Calculated properties

monoclinic Cs₂BiSbTe₄ [No. 6], 2 + 2 superlattice; DD-RSH-CAM (remark: doubtful: the step to a band edge, which was taken from another method's bands, may not hold here); calculated band gap: 1.19 eV
trigonal Rb₂InGaAs₂H₂ [No. 156], 2 + 2 superlattice; MS0; calculated band gap: 0.48 eV
monoclinic CsRbCu₂SSe [No. 8], 2 + 2 superlattice; PET-MAD-S 1.6 (machine-learned potential); volume: 33.5 Å³ per atom
monoclinic Zn₂In₂As₂SeS [No. 6], 1 + 1 superlattice; HSE06 hybrid DFT; calculated band gap: 0.94 eV
rhombohedral Hg₄SrAs₂ [No. 166]; DFT-LDA; calculated band gap: 0.00 eV
HfTiPd6 [P4/mmm], 2 + 2 superlattice; PET-OMat-S (machine-learned potential); volume: 15.6 Å³ per atom
ZrTiPt2Si4 [Amm2], 1 + 1 superlattice; MS-PBEl; calculated band gap: 0.00 eV
orthorhombic TaSi₂ (tantalum disilicide) [No. 62]; r2SCAN meta-GGA; density: 8.620 g/cm³; mean distance to the nearest neighbour: 2.515 Å; lattice constant a: 6.225 Å; lattice constant b: 3.327 Å; lattice constant c: 8.823 Å; mean distance from Si to its 12 nearest neighbours: 2.827 Å [measured: TaSi2 (P6222): density = 9.2 g/cm³]
GaSe (gallium(II) selenide), free-standing 2D crystal, two layers, turned 180°, Se over Se; PBEsol+D3(BJ); calculated band gap: 1.50 eV
monoclinic In₂NbVO₈ [No. 12], 2 + 2 superlattice; r2SCAN meta-GGA; mean electron mass: 2.92 electron masses
tetragonal LaCoGe₃ [No. 107]; PET-OMat-S (machine-learned potential); volume: 18.9 Å³ per atom [measured: volume = 18.67 Å³/atom (diffraction)]
orthorhombic MnIr₅ [No. 65]; DFT (PBEsol); net moment: 0.29 μB per atom
tetragonal La₂VWN₄ [No. 123], 1 + 1 superlattice; r2SCAN+rVV10; density of states within about 0.4 eV of the Fermi level: 0.344 states/eV per atom
Ta2Mo3W3 [Pmmm], 1 + 1 superlattice; AM05; density of states within about 0.4 eV of the Fermi level: 0.439 states/eV per atom
tetragonal YGaSi₂ [No. 123]; HSE06 hybrid DFT; bulk modulus: 84 GPa
tetragonal Ca₂LiCdGa₆ [No. 115], 2 + 2 superlattice; DFT (PBEsol); volume: 19.7 Å³ per atom
SrCdBiH [P4/nmm]; rev-vdW-DF2 (remark: doubtful); refractive index at 589 nm: 4.841
MnCoRu4Sb2 [P4/mmm], 1 + 1 superlattice; DFT (PBEsol); density of states within about 0.4 eV of the Fermi level: 0.998 states/eV per atom; spin polarisation near the Fermi level: -5.76 %; largest spin moment on one atom: 3.321 μB
trigonal BaGaSnH [No. 156]; TASK; calculated band gap: 0.83 eV
monoclinic Ni₂PdPtSi₂ [No. 11], 2 + 2 superlattice; PET-OMat-S (machine-learned potential); shear modulus (Hill average): 61.33 GPa; Young's modulus (Hill average): 166.5 GPa; Poisson's ratio (Hill average): 0.357; longitudinal speed of sound in a polycrystal: 5.198 km/s; transverse speed of sound in a polycrystal: 2.449 km/s; elastic Debye temperature: 350.3 K
tetragonal ScPtPdZn [No. 119]; DFT-LDA; density of states within about 0.4 eV of the Fermi level: 0.409 states/eV per atom
cubic Zr₆CdIn [No. 200], 1 + 1 superlattice; PET-OMAD-S (machine-learned potential); energy of formation: -0.18 eV per atom
L12 Pt₃Ag; DFT-LDA (remark: doubtful: it includes the strain energy of another functional's geometry); energy of formation: 0.05 eV per atom